First-principles data

* MgSiO3 (magnesium metasilicate) (space group C2/m), (001) facet, 22.2 Å thick: PBE+D3(BJ) ionization energy 6.1 eV
* orthorhombic platinum silicide (space group Pnma): PBEsol (remark: doubtful: it includes the strain energy of another functional's geometry) formation energy -0.7 eV per atom; vs lab value: formation enthalpy -120 kJ/mol (298.15 K)
* TaNbO5 (space group Pmm2), N substituting for O (site 3 of 6), N doping level: 10%: PBEsol lattice constant a 3.835 Å, lattice constant b 13.00 Å, lattice constant c 3.921 Å, mean distance from the doped site to its 2 nearest neighbours 1.984 Å, change in volume per atom 0.932 %
* 6H-zinc sulfide, (10-10) facet, 7.8 Å thick: CHGNet 0.3.0 (machine-learned potential) surface energy 0.6 J/m²
* Zr2NbN3 (space group P-3m1), (10-10) surface, 5.5 Å film: PBE density of states within about 0.2 eV of the Fermi level 0.621 states/eV per atom
* Ag4In7Bi (space group Amm2): r2SCAN (remark: doubtful: the k-mesh, or the interpolation on it, may be too coarse) lattice constant a 9.803 Å, lattice constant b 5.778 Å, lattice constant c 9.777 Å
* Ni8Ge5Si3 (space group Pm), Cu substituting for Ge (site 5 of 5), 1 in every 10 substituted: PBE substitution energy 1.0 eV
* diamond cubic silicon (space group Fd-3m): PBEsol longitudinal speed of sound in a polycrystal 8.697 km/s, transverse speed of sound in a polycrystal 5.140 km/s, elastic Debye temperature 623.2 K; vs lab value: longitudinal speed of sound 9 km/s (cubic), transverse speed of sound 5420 m/s (average value), Debye temperature 647 K
* ZrVCo2Si2 (space group Pmn2_1): LDA density of states within about 0.4 eV of the Fermi level 0.831 states/eV per atom
* SiGeO4 (space group I4_1md), (110) facet, 8.6 Å thick: SevenNet-0 (machine-learned potential) surface energy 0.8 J/m²
* Ge3Si13 (space group Cm), neutral vacant Si site (site 12 of 13), 32-atom host supercell, Ge-rich regime: PET-MAD-S 1.6 (machine-learned potential) formation energy 3.5 eV
* ZrMoN2 (space group P-6m2), (11-20) surface, 4.5 Å film: PBEsol density of states within about 0.2 eV of the Fermi level 0.627 states/eV per atom
* Ti2TaVSi8 (space group C222): r2SCAN calculated band gap 0.0 eV
* MnNiCl2Br2 (space group C2/m), sheet, 1 layer: rVV10 mean distance to the nearest neighbour 2.518 Å, height between the outermost atoms 3.164 Å, lattice constant a 3.677 Å, lattice constant b 6.365 Å
* TaMoS2Se2 (space group P-6m2): PBE+D3(BJ) density of states within about 0.4 eV of the Fermi level 0.365 states/eV per atom
* In4AlAs2Sb3 (space group R3m), (11-20) facet, 4.5 Å thick: PBE surface energy 0.3 J/m²
* Fe2AsI (space group P-6m2): MACE-MPA-0 (machine-learned potential) volume 19 Å³ per atom
* In3Ga2AlSb6 (space group P3m1), Mg substituting for In (site 3 of 3), 1 in every 9 substituted: PBEsol substitution energy 0.0 eV
* m-zirconia, neutral O self-interstitial, 24-atom host supercell, Zr-rich regime: PBEsol formation energy 6.6 eV
* AlAs, (001) film, about 8 Å thick, with Ga for the outermost Al: LDA calculated band gap 0.0 eV
* beta-magnesium chloride (space group P-3m1), atomically thin sheet, number of layers: 1: LDA hole mass (harmonic mean over directions) 0.917 m_e
* IrAl, (110)-oriented slab, thickness ~11 Å, Pt replacing the outermost Al atoms: MS2 density of states within about 0.2 eV of the Fermi level 0.526 states/eV per atom
* CuSnO2 (space group Pm), neutral Sn vacancy (site 2 of 3), 24-atom cell, from the pure elements: LDA formation energy 2.5 eV
* YCoNi3B (space group C222): PBEsol volume 12 Å³ per atom